With DFT (PBEsol), we obtain for MoN (P6₃/mmc, #194) (ε_biax = -0.8% in the (0001) plane) a lowest q = 0 optical phonon frequency ν_opt (minus sign if imaginary) of 117.7 cm^-1.

Calculations on AuAlSTe (R3m) with DFT (PBE) yield a ρ of 5.871 g/cm^3, a mean nearest-neighbour (NN) spacing of 2.410 Å, an a of 4.250 Å and an average distance from the Al site to the atoms in its nearest-neighbour shell of 2.227 Å.

Calculations on ordered CoSi₀.₅Ge₀.₅ (P4/mmm, #123) with DFT-LDA yield an atomic volume of 10.9 A^3/atom.

With r2SCAN meta-GGA, we obtain for HfV₅CN₅ (P3m1, #156) an a of 2.848 Å, a unit-cell parameter c of 15.90 Å, a ρ of 7.661 g/cm^3, a mean nearest-neighbour (NN) spacing of 2.092 Å, a distance from vanadium to the closest atom in its first coordination shell of 2.065 Å and a largest V–ligand distance in the first coordination shell of 2.102 Å.

Calculations on FeCoNi₂ (Fm-3m, #225) with DFT-LDA yield an electronic density of states near the Fermi level (within about 0.2 eV) of 1.774 states/eV per atom, an average band velocity magnitude at E_F of 1.865 10⁵ m/s, a spin polarization ratio near the Fermi energy of -73.92 % and a maximum spin magnetic moment on a single atom of 2.528 μ_B.

With DFT (PBEsol), we obtain for PtPb₄ (P4/nbm, #125) (ε_biax = -1.5% in the (100) plane) an electronic density of states near the Fermi level (within about 0.2 eV) of 0.483 states/eV per atom, an E_strained − E_unstrained of 2.781 meV/atom and an average in-plane stress (tensile positive) of -1.183 GPa.

With RPBE, we obtain for ordered Ge₁.₅Si₁.₅N₄ (R3, #146) (remark: doubtful: it includes the strain energy of another functional's geometry) a formation energy from the elements of -0.22 eV per atom.

With DFT (PBE), we obtain for In₅GaP₂Sb₄ (Cm, #8) (ε_biax = +2% in the (001) plane) an atomic volume of 32.8 A^3/atom.

Calculations on K₂TeBrF₆ (Fm-3m, #225) with SevenNet-0 (machine-learned potential) yield a formation energy from the elements of -2.03 eV per atom.

With MACE-MPA-0+D3(BJ) (machine-learned potential), we obtain for ordered Cd₀.₅Hg₀.₅Te (P3m1, #156) an atomic volume of 35.1 A^3/atom.

With PET-OMAD-S (machine-learned potential), we obtain for Pt₂InSb (Pmn2₁, #31) an atomic volume of 19.2 A^3/atom.

Calculations on PtNi (R-3m) with SevenNet-0 (machine-learned potential) yield an atomic volume of 13.5 A^3/atom.

Calculations on B2 CoFe (Pm-3m, #221) with r²SCAN+rVV10 yield a formation energy from the elements of -0.23 eV per atom.

Calculations on ScLaBiFeO₆ (R3, #146) with PBE0 (remark: not the ground state) yield a magnetic moment of 0.50 μB/atom.

With SevenNet-l3i5 (machine-learned potential), we obtain for CdLaScO₄ (I4mm, #107) (remark: without LO-TO splitting) a top zone-centre optical mode of 650 cm^-1.

With PET-MAD-S 1.6 (machine-learned potential), we obtain for a 2D sheet of HfSSe (in-plane ε_xx = ε_yy = +0.75%) an E_strained − E_unstrained of 1.244 meV/atom and a mean in-plane 2D stress (positive = tensile) of 0.646 N/m.

Calculations on Ca₂TiSnO₆ (P4mm, #99) with rVV10 yield an average electron effective mass of 0.44 m_e.

Calculations on ZrCu (R-3m, #166) with SevenNet-l3i5 (machine-learned potential) (remark: doubtful: it relaxed to a cell whose proportions differ from the given one's by over 8%) yield an atomic volume of 18.7 A^3/atom.

With DFT (PBEsol), we obtain for rutile TiO₂ (P4₂/mnm, #136) (ε_biax = +0.75% in the (001) plane) (remark: without LO-TO splitting) a top zone-centre optical mode of 783 cm^-1. Measurements on unstrained TiO2 (rutile, P42/mnm) find a highest zone-centre phonon of 826 cm⁻¹ (B2g, highest Raman-active mode).

With HSE06@PBE, we obtain for CuAu-I Ga₀.₅Al₀.₅As (uniaxial [100] strain of +1.5%) a theoretical VBM–CBM gap of 1.71 eV.

With r2SCAN meta-GGA, we obtain for Pd2Au3Ag (C2/m) a distance from gold to the closest atom in its first coordination shell of 2.843 Å and a largest Au–ligand distance in the first coordination shell of 2.912 Å.

With EAM (force field), we obtain for CoPt₃Ni₂ (C2/m, #12) an atomic volume of 12.7 A^3/atom.

Calculations on Ca₃Ga₂O₅Cl₂ (I4/mmm, #139) (uniaxial [110] strain of -1%) with PBE+D3(BJ) yield an a of 3.813 Å, a unit-cell parameter c of 23.26 Å, a ρ of 4.033 g/cm^3, a mean nearest-neighbour (NN) spacing of 2.219 Å, a distance from calcium to the closest atom in its first coordination shell of 2.398 Å and a largest Ca–ligand distance in the first coordination shell of 2.895 Å.

With DFT (PBEsol), we obtain for diaspore (HAlO2) (Pnma) a lowest q = 0 optical phonon frequency ν_opt (minus sign if imaginary) of 175.4 cm^-1, a relative permittivity ε_r (electronic contribution, averaged over directions) of 3.131 and an orientationally averaged refractive index in the long-wavelength limit of 1.770. In the lab, it shows a refractive index of 1.75 (diaspore, at 589 nm).

Calculations on ordered Si₀.₅Ge₀.₅ (P-6m2, #187) with Tersoff (force field) yield a B_0 of 86 GPa.

Calculations on PbTi₂NbO₆ (P4/mmm, #123) with DFT (PBEsol) yield an electronic density of states near the Fermi level (within about 0.2 eV) of 0.868 states/eV per atom and a maximum spin magnetic moment on a single atom of 0.001 μ_B.

With PET-OMAD-S (machine-learned potential), we obtain for glaserite-type K₁.₅Na₀.₅CrO₄ (external pressure of 6 GPa) an atomic volume of 13.7 A^3/atom. When K1.5Na0.5CrO4 (P-3m1) at ambient pressure is measured, the volume is 15.96 Å³/atom (diffraction).

With r2SCAN meta-GGA, we obtain for VNi₃Si₈ (Cmmm, #65) a theoretical VBM–CBM gap of 0.00 eV.

Calculations on Cu₂SnMoSe₆ (R3, #146) with r2SCAN meta-GGA yield an electronic density of states near the Fermi level (within about 0.2 eV) of 0.400 states/eV per atom.

With r2SCAN meta-GGA, we obtain for SnSi₂Ge₃ (Cm, #8) (Cm atomic arrangement) an orientationally averaged effective hole mass (harmonic average) of 0.108 m_e and a relative energy E_rel (reference: Cc ordering) of 19.48 meV/atom.

Calculations on Ag₃AuCl₄ (P-43m, #215) with r²SCAN+D3(BJ) yield an atomic volume of 26.4 A^3/atom.

Calculations on PbZrO₃ (P4mm, #99) (ε_biax = +2% in the (001) plane) with rev-vdW-DF2 yield an average electron effective mass of 0.33 m_e.